| Compound | Space group | experiment | Method | Remark | Average volume per atom [A^3/atom] |
|---|---|---|---|---|---|
| Cu3Au-type Au$_3$Fe | - | - | PBE | not the ground state | 17 |
| Ni$_3$PtGe$_2$Si$_2$ | Pm, #6 | - | PET-OMat-S (machine-learned potential) | - | 14 |
| NbN | I41md | NbN (Fm-3m): volume = 10.50 Å³/atom (diffraction) | MACE-MPA-0 (machine-learned potential) | - | 11 |
| ordered Hf$_{0.5}$Zr$_{0.5}$N | Amm2, #38 | - | PET-MAD-S 1.6 (machine-learned potential) | - | 12 |